DFT results

PbC$_3$ (P-4m2, no. 115), in the SnC$_3$ lattice
functional: PET-OMat-S (machine-learned potential)
elastic constant C44: 60.08 GPa
Poisson's ratio (Hill average): 0.387
longitudinal speed of sound in a polycrystal: 5.638 km/s
transverse speed of sound in a polycrystal: 2.423 km/s
elastic Debye temperature: 373.6 K

CrReO6 (P4/mbm), on the lattice of CrMoO6
functional: r2SCAN+rVV10
calculated band gap: 0.00 eV

ordered Sb$_2$S$_{1.5}$Te$_{1.5}$ (C2/m, no. 12)
functional: PBE+D3(BJ)
volume: 28.2 Å³ per atom

W$_2$TeO$_9$ (Cmmm, no. 65), -2.4% strain applied along the [100] axis
functional: HSE06@PBE
calculated band gap: 2.32 eV

Cu$_2$PtAl (P2/m, no. 10)
functional: DFT (PBE)
lowest optical phonon at the zone centre (negative if imaginary): 63.65 cm⁻¹

V$_2$Nb$_5$C$_3$N$_4$ (Imm2, no. 44)
functional: PET-OMAD-S (machine-learned potential)
volume: 10.2 Å³ per atom

KLi3GeO4 (P-1), -1.5% biaxial strain in the (001) plane
functional: DFT (r2SCAN)
remark: doubtful: it includes the strain energy of another functional's geometry
energy relative to the unstrained cell: 4.127 meV/atom

WO$_3$ (P4/nmm, no. 129)
functional: DFT (PBEsol)
lattice constant a: 5.337 Å
lattice constant c: 3.914 Å
density: 6.906 g/cm³
mean distance to the nearest neighbour: 1.837 Å
shortest distance from O to its first shell of neighbours: 1.772 Å
longest distance from O to its first shell of neighbours: 1.901 Å
measured: a = 5.25, c = 3.915 Å (α (tetragonal), phase stable 720 to 900 C); WO3 (P21/c): density 7.3 g/cm³

SnAlSrH (P3m1, no. 156)
functional: DFT (PBEsol)
remark: without LO-TO splitting
top optical phonon: 1264 cm⁻¹

ZnCdSeTe (Pmm2, no. 25)
functional: Stillinger-Weber (force field)
volume: 28.0 Å³ per atom

ordered Hf$_{0.75}$Ti$_{0.25}$O$_2$ (Pm-3m, no. 221)
functional: DFT (PBE)
mean electron mass: 1.62 electron masses

Mo$_2$Ti$_2$CN$_3$ (P3m1, no. 156)
functional: rSCAN
remark: doubtful
density of states within about 0.2 eV of the Fermi level: 0.396 states/eV per atom
spin polarisation near the Fermi level: -30.49 %
largest spin moment on one atom: 0.562 μB

KCsTeCl$_6$ (F-43m, no. 216), +2% strain applied along the [110] axis
functional: DFT (PBEsol)
remark: doubtful
mean electron mass: 0.67 electron masses

WZr$_3$Ge$_3$Si$_5$ (P2, no. 3)
functional: DFT (PBE)
energy of formation: -0.41 eV per atom

pre-perovskite TiPbO$_3$ (I4/m, no. 87)
functional: DFT (PBEsol)
energy of formation: -2.37 eV per atom
measured: TiPbO3 (P4mm): formation enthalpy -1194 kJ/mol, or -2.476 eV/atom (298 K, Kubaschewski's thermochemical tables)

CdHgSTe (P3m1, no. 156), -0.75% strain applied along the [11-20] axis
functional: PET-OMAD-S (machine-learned potential)
energy relative to the unstrained cell: 0.167 meV/atom
uniaxial stress, positive in tension: -0.253 GPa

ZrTiNbN3 (I4mm), +0.5% biaxial strain in the (001) plane
functional: DFT (PBE)
volume: 11.0 Å³ per atom

wurtzite AlSb
functional: PBE0
calculated smallest direct gap: 2.333 eV
measured: AlSb (F-43m): smallest direct gap 2.22 eV (300 K, optical)

W$_2$VNb (Cm, no. 8)
functional: DFT (r2SCAN)
remark: doubtful: it includes the strain energy of another functional's geometry
energy relative to the P2/m order with 50% unlike pairs: -1.874 meV/atom

B4P2AsSb (Cm)
functional: DFT (PBEsol)
remark: doubtful
mean electron mass: 0.30 electron masses

SnGeSSe, sheet, +2% biaxial strain in its plane
functional: DFT (PBEsol)
energy relative to the unstrained cell: 5.605 meV/atom
mean in-plane stress, positive in tension: 1.042 N/m

ZnPb4SSe4 (I4mm)
functional: rev-vdW-DF2
remark: doubtful: the gap is so narrow that the bands may be inverted
hole mass (harmonic mean over directions): 0.281 m_e

Ru3PtRh2 (P3m1), -1% biaxial strain in the (0001) plane
functional: PET-OMat-S (machine-learned potential)
energy relative to the unstrained cell: 4.508 meV/atom
mean in-plane stress, positive in tension: -5.209 GPa

SnGeSi4 (P-1), -0.5% uniaxial strain along [010]
functional: DFT (PBEsol)
lattice constant a: 6.903 Å
lattice constant b: 6.875 Å
lattice constant c: 6.927 Å
density: 3.747 g/cm³
mean distance to the nearest neighbour: 2.389 Å
shortest distance from Ge to its first shell of neighbours: 2.385 Å